Calculated properties

## CsCl-type CsBr in Pm-3m
r2SCAN meta-GGA results
volume: 40 Å³ per atom

## carbon diselenide in Cmce, at 3 GPa
r²SCAN+D3(BJ) results
volume: 23 Å³ per atom

## AgCo<sub>2</sub>Zr<sub>2</sub> in Immm
r2SCAN meta-GGA results
volume: 16 Å³ per atom

## Fe<sub>3</sub>NiO<sub>6</sub> in Cmmm
DFT (PBEsol) results
remark: doubtful
volume: 9 Å³ per atom

## LuNO<sub>2</sub>Si in Imma
DFT (PBEsol) results
volume: 9 Å³ per atom

## FeMnNbSc in P4<sub>2</sub>/mmc, +4.5% biaxial strain in the (001) plane
PET-OMat-S (machine-learned potential) results
volume: 16 Å³ per atom

## Hf<sub>3</sub>Ir in Pm-3n
DFT (PBEsol) results
volume: 19 Å³ per atom

## TlSe-type In<sub>0.5</sub>Ga<sub>0.5</sub>Te in I4/mcm, -1% biaxial strain in the (100) plane
DFT (PBEsol) results
volume: 28 Å³ per atom

## AgI<sub>3</sub> in R-3m, at 4.5 GPa
GFN1-xTB (tight binding) results
volume: 33 Å³ per atom

## AsB<sub>2</sub>P in P3m1, +1.2% biaxial strain in the (0001) plane
GFN1-xTB (tight binding) results
volume: 13 Å³ per atom

## thortveitite-type zinc pyrovanadate
HSE06 hybrid DFT results
volume: 13 Å³ per atom
lab value: volume 12.71 Å³/atom (diffraction)

## FeSn<sub>3</sub>Sr in I4mm
PET-OMat-S (machine-learned potential) results
volume: 26 Å³ per atom

## TiS3 in Cmcm
GFN1-xTB (tight binding) results
remark: doubtful: it relaxed to a cell whose proportions differ from the given one's by over 8%
volume: 16 Å³ per atom
lab value: TiS3 (P21/m): volume 18.12 Å³/atom (293 K, diffraction)

## BaCa5Ir2O12 in P1
DFT (PBEsol) results
volume: 14 Å³ per atom

## Hf3Mn2Ag in P4/mmm
OFR2 results
volume: 17 Å³ per atom

## H8TiN2F6 in P-3m1, at 1 GPa
HSE06+D3 results
volume: 8 Å³ per atom
lab value: H8TiN2F6 (P-3m1) at ambient pressure: volume 8.39 Å³/atom (diffraction)

## TiV2CrC4 in R3m, -0.75% biaxial strain in the (0001) plane
DFT (PBEsol) results
volume: 9 Å³ per atom

## CoCr<sub>10</sub>Fe in I4/mmm
SevenNet-0 (machine-learned potential) results
volume: 12 Å³ per atom

## Ge<sub>6</sub>SSe<sub>6</sub>Sn in R3m
PBEsol0 results
volume: 23 Å³ per atom

## Sn3PbTe4 in Pm-3m, at 1.5 GPa
PET-OMat-S (machine-learned potential) results
volume: 32 Å³ per atom

## La2Au2CuPt3 in Cm, +2.4% biaxial strain in the (001) plane
DFT (PBEsol) results
volume: 20 Å³ per atom

## Ba<sub>2</sub>Na<sub>2</sub>O<sub>2</sub>S<sub>4</sub>U in P-1, +3.6% uniaxial strain along [001]
HSE06 hybrid DFT results
volume: 24 Å³ per atom
lab value: unstrained Ba2Na2O2S4U (P-1): volume 22.92 Å³/atom (100 K, diffraction)

## In<sub>2</sub>NTi<sub>6</sub> in P4/mmm
DFT (PBEsol) results
volume: 16 Å³ per atom

## Al<sub>4</sub>SSb<sub>4</sub>Zn in R3m
r2SCAN meta-GGA results
volume: 28 Å³ per atom